β-MnO2, sheared by +6.75% between the [100] and [001] axes; SCAN; largest atomic spin magnetic moment 2.588 μ_B; vs measured: unstrained MnO2 (P42/mnm): ordered moment = 2.34 μB (for Mn)
tetragonal ordered Ga0.5Al0.5P0.25As0.75 in P-4m2, -0.5% (001) biaxial strain; DFT (LDA); harmonic mean of the directional hole effective masses 0.178 m_0
rhombohedral ordered Sc0.5In0.5N in R-3m, -1.2% [1-100] uniaxial strain; PET-MAD-S 1.6+D3(BJ) (machine-learned potential); mean atomic volume 12 Å³ per atom
monoclinic In2Al5 in C2/m; DFT (LDA); mean atomic volume 19 Å³ per atom